{"formula": "Ca1 H1 P1 Zn1", "sg": "P6₃mc, No. 186", "xc": "LDA", "V/N [Å^3/atom]": 15.6}
{"formula": "RbGeCl3", "sg": "Cmcm", "xc": "r²SCAN", "V/N [Å^3/atom]": 27.6, "experiment": "RbGeCl3 (P21/m): volume 30.86 Å³/atom (diffraction)"}
{"formula": "samarium(III) arsenate", "sg": "I4₁/a, No. 88", "xc": "r²SCAN", "V/N [Å^3/atom]": 12.4}
{"formula": "ordered TiMo₀.₅W₀.₅PtAl₅", "sg": "Fmm2, No. 42", "case": "at p = 5 GPa", "xc": "vdW-DF2", "V/N [Å^3/atom]": 15.5}